Computed values

Calculations on Ho2Rh3Ga5 in Ibam with DFT-r2SCAN yield a volume per atom of 17.4 Å³/atom.

Calculations on Pt<sub>4</sub>Au<sub>5</sub> in I4/mmm, no. 139 with DFT-r2SCAN yield a volume per atom of 16.4 Å³/atom.

With DFT-r2SCAN, we obtain for Zr<sub>2</sub>MoN<sub>2</sub> in P4/nmm, no. 129 a volume per atom of 12.9 Å³/atom.

With DFT-r2SCAN, we obtain for Ir<sub>2</sub>NbAl in Fm-3m, no. 225 a volume per atom of 15.3 Å³/atom.

Calculations on CdGa4Sb4Se in Imm2 with HSE06+D3 yield a volume per atom of 27.6 Å³/atom.

Calculations on K<sub>2</sub>S in P6<sub>3</sub>/mmc, no. 194 with r2SCAN+rVV10 yield a volume per atom of 27.6 Å³/atom. In the lab, K2S (Fm-3m) shows a volume of 33.65 Å³/atom (diffraction).

With r2SCAN+U, we obtain for FeO in I-4m2, no. 119 a volume per atom of 12.0 Å³/atom. In the lab, FeO (R-3m) shows a volume of 10.05 Å³/atom (10 K, diffraction).

With DFT-HSE06, we obtain for CaSb2O6 in P42/mnm a volume per atom of 12.4 Å³/atom. Experimentally, CaSb2O6 (P-31m) has a volume of 13.27 Å³/atom (294 K, diffraction).

Calculations on Mg5HgO6 in C2/m with DFT-r2SCAN yield a volume per atom of 10.2 Å³/atom.

With DFT-HSE06, we obtain for AgNbO3 in Cmcm a volume per atom of 12.1 Å³/atom. Measurements on AgNbO3 (Pbcm) find a volume of 12.15 Å³/atom (292 K, diffraction).

Calculations on Tl<sub>2</sub>Cu<sub>2</sub>SnS<sub>4</sub> in Ibam, no. 72 with DFT-PBEsol yield a volume per atom of 21.9 Å³/atom. In experiments on it, the volume is 22.58 Å³/atom (175 K, diffraction).

With r2SCAN+rVV10, we obtain for Ba2BiTaO6 in C2/m a volume per atom of 15.6 Å³/atom.

Calculations on TlBi<sub>2</sub>Se<sub>4</sub> in R-3m, no. 166 with r2SCAN+rVV10 yield a volume per atom of 28.2 Å³/atom.

With DFT-r2SCAN, we obtain for Sc<sub>5</sub>Pt<sub>2</sub>Sb in I4/mcm, no. 140 a volume per atom of 21.1 Å³/atom.

Calculations on Nd<sub>8</sub>Cr<sub>7</sub>RhO<sub>24</sub> in P-1, no. 2 with r2SCAN+U yield a volume per atom of 11.6 Å³/atom.

With r2SCAN+rVV10, we obtain for HfCo<sub>3</sub>B<sub>2</sub> in P6/mmm, no. 191 a volume per atom of 10.0 Å³/atom. In experiments on it, the volume is 10.27 Å³/atom (diffraction).

With DFT-r2SCAN, we obtain for CeNi<sub>2</sub>GeN in Cmcm, no. 63 a volume per atom of 13.8 Å³/atom.

Calculations on LaSeF in P6<sub>3</sub>/mmc, no. 194 with DFT-r2SCAN yield a volume per atom of 21.2 Å³/atom.

Calculations on LaMg7 in Immm with r2SCAN+rVV10 yield a volume per atom of 24.8 Å³/atom.

With optB86b-vdW, we obtain for DyBr<sub>2</sub>Cl in C2/m, no. 12 a volume per atom of 33.0 Å³/atom.

Calculations on Dy-123 (dysprosium barium copper oxide) with DFT-r2SCAN yield a volume per atom of 13.2 Å³/atom.

Calculations on Ti<sub>2</sub>In<sub>2</sub>N in R-3m, no. 166 with r2SCAN+rVV10 yield a volume per atom of 16.3 Å³/atom.

With DFT-r2SCAN, we obtain for Zn<sub>5</sub>Al<sub>2</sub>S<sub>8</sub> in C2, no. 5 a volume per atom of 20.2 Å³/atom.

With HSEsol, we obtain for Bi<sub>24</sub>HfGeO<sub>40</sub> in P23, no. 195 a volume per atom of 15.7 Å³/atom.

With DFT-r2SCAN, we obtain for ZnGa2SiAs4 in I-42m a volume per atom of 22.1 Å³/atom.

With r2SCAN+U+rVV10, we obtain for Cs<sub>6</sub>Mn<sub>3</sub>Cl<sub>14</sub> in P3, no. 143 a volume per atom of 35.0 Å³/atom.

With DFT-r2SCAN, we obtain for CaZnGe in P6<sub>3</sub>/mmc, no. 194 a volume per atom of 21.6 Å³/atom.

Calculations on GaVO<sub>4</sub> in P2/c, no. 13 with DFT-HSE06 yield a volume per atom of 9.6 Å³/atom.

With DFT-r2SCAN, we obtain for Ni5IrIn3PbSn2 in Pmm2 a volume per atom of 17.8 Å³/atom.

With r2SCAN+U, we obtain for CuFe<sub>2</sub>V<sub>3</sub>O<sub>12</sub> in P-1, no. 2 a volume per atom of 12.8 Å³/atom.

With DFT-HSE06, we obtain for La<sub>11</sub>ScGa<sub>20</sub>O<sub>48</sub> in F222, no. 22 a volume per atom of 12.5 Å³/atom.

Calculations on BaTl<sub>8</sub> in I4/mmm, no. 139 with r2SCAN+rVV10 yield a volume per atom of 30.0 Å³/atom.